Within PBEsol, MgCd4Se5 (I-4) is found to have a volume of 28 Å³ per atom. trigonal indium gallium aluminum arsenide InGa₂Al₃As₆ (P3m1) was studied in HSE06, where its volume equals 24 Å³ per atom. monoclinic ordered AlTe₀.₅Se₀.₅ (C2) was studied in LDA, where its volume equals 22 Å³ per atom. tetragonal MgGeBi₂ (I4̄2d) was studied in HISS, where its volume equals 34 Å³ per atom. In the lab, YNbO4 (C2/c) shows a volume of 12.22 Å³/atom (diffraction). Within optPBE-vdW, monoclinic yttrium niobium oxide YNbO₄ (C2/m) is found to have a volume of 16 Å³ per atom. tetragonal sodium strontium niobium oxide NaSr₂Nb₃O₁₀ (P4/mmm) was studied in PBEsol, where its volume equals 14 Å³ per atom. Within HSE06, Sr2ScWS3O3 (Cm) is found to have a volume of 18 Å³ per atom. Within WC, orthorhombic strontium gold zinc silicide Sr₂Au₂ZnSi₅ (Amm2) (+1% uniaxial strain along [100]) is found to have a volume of 20 Å³ per atom. orthorhombic Al₅Sb₃O₃ (Pmm2) was studied in SOGGA, where its volume equals 22 Å³ per atom. tetragonal Y-Ga compound Y₃Ga (P4/mmm) was studied in MS2, where its volume equals 28 Å³ per atom. Within PET-OMat-S (machine-learned potential), orthorhombic indium gallium magnesium oxide InGaMgO₄ (Imma) is found to have a volume of 12 Å³ per atom. Within LDA, rhombohedral sodium bismuth selenide NaBiSe₂ (R3̄m) is found to have a volume of 25 Å³ per atom.